Calculated properties

## ordered Mg$_{0.125}$Cd$_{0.75}$Zn$_{0.125}$Se in #119, neutral $\mathrm{Zn_{Cd}}$, 32-atom cell
SCAN0 results
calculated maximum gap around the Fermi energy: 2.574 eV
calculated gap between the highest occupied and lowest unoccupied levels: 2.574 eV

## M-YTaO4 in C2/c, Sn substituting for Ta, 1 in 4
DD-r2SCANH results
remark: doubtful: the k-mesh, or the interpolation on it, may be too coarse
calculated maximum gap around the Fermi energy: 4.823 eV
measured: undoped YTaO4 (C2/c): band gap = 5.0 eV (transmittance)

## ilmenite-type CaSnO$_{3}$, $\mathrm{Pt_{Sn}}$, 1 in 8
r2SCAN+rVV10 results
calculated maximum gap around the Fermi energy: 2.981 eV
calculated gap between the highest occupied and lowest unoccupied levels: 2.981 eV
measured: undoped CaSnO3 (R-3): band gap = 4.4 eV (powder, optical absorption)

## tetragonal YNbO$_{4}$ in #88
HSE06 hybrid DFT results
calculated maximum gap around the Fermi energy: 5.576 eV
calculated gap between the highest occupied and lowest unoccupied levels: 5.576 eV
measured: YNbO4 (C2/c): band gap = 4.1 eV (powder, absorption edge and luminescence excitation)

## ordered AlP$_{0.8}$Sb$_{0.2}$ in #8, $\mathrm{Ga_{Al}}$ (site 5 of 5), 1 in 25
HSE06 hybrid DFT results
calculated maximum gap around the Fermi energy: 1.262 eV
calculated gap between the highest occupied and lowest unoccupied levels: 1.262 eV

## half-Heusler TiPtGe in F-43m, Sr substituting for Ti, 1 in 8
HSE06 hybrid DFT results
calculated maximum gap around the Fermi energy: 1.186 eV
calculated gap between the highest occupied and lowest unoccupied levels: 0.000 eV

## H6IrK2Rb in Fm-3m, Cs_Rb defect, substitution level 1/4
HSE06 hybrid DFT results
calculated maximum gap around the Fermi energy: 4.612 eV
calculated gap between the highest occupied and lowest unoccupied levels: 4.612 eV

## CaTlTeI in #160, neutral $\mathrm{I_{i}}$, 28-atom cell
r2SCAN+rVV10 results
calculated maximum gap around the Fermi energy: 2.061 eV
calculated gap between the highest occupied and lowest unoccupied levels: 0.000 eV